Computed values

## Cu1 Sc3 Se1 in C2/m, #12
r2SCAN results
V/N: 19.8 Å³ per atom

## Pd1 Zn16 Zr2 in R3m, #160
r2SCAN results
V/N: 14.7 Å³ per atom

## PtTe2 in P63mc
r²SCAN+rVV10 results
V/N: 26.4 Å³ per atom
experiment: PtTe2 (P-3m1): volume = 24.43 Å³/atom (diffraction)

## Sr2Rh4InAs3 in P-4m2
r2SCAN results
V/N: 19.3 Å³ per atom

## As1 Cl6 K1 Mn1 in P312, #149
r²SCAN+U+rVV10 results
V/N: 27.4 Å³ per atom

## Al2 Nb1 in Cmcm, #63
r2SCAN results
V/N: 16.3 Å³ per atom

## Al1 Cu1 Ni1 in Pnma, #62
r2SCAN results
V/N: 11.8 Å³ per atom

## TlGa4I5 in Immm
r²SCAN+rVV10 results
V/N: 35.9 Å³ per atom

## In9 Sn2 Sr3 in Immm, #71
r2SCAN results
V/N: 28.9 Å³ per atom

## AcFeHfO5 in C2/c
r²SCAN+U results
V/N: 14.6 Å³ per atom

## Zr2As2SeS in Imm2
r2SCAN results
V/N: 20.0 Å³ per atom

## Cu3TaTeSe2S in Cm
r2SCAN results
V/N: 23.1 Å³ per atom

## K2VCl4F in P4/mmm
r²SCAN+U+rVV10 results
V/N: 24.9 Å³ per atom

## Br6 Mn1 Tl1 V1 in C2, #5
r²SCAN+U+rVV10 results
V/N: 31.2 Å³ per atom

## Cl6 Na2 V1 in P21/c, #14
r²SCAN+U results
V/N: 23.4 Å³ per atom

## Ce1 I4 Sr1 in C2/c, #15
r²SCAN+U results
V/N: 40.1 Å³ per atom
experiment: volume = 38.24 Å³/atom (diffraction)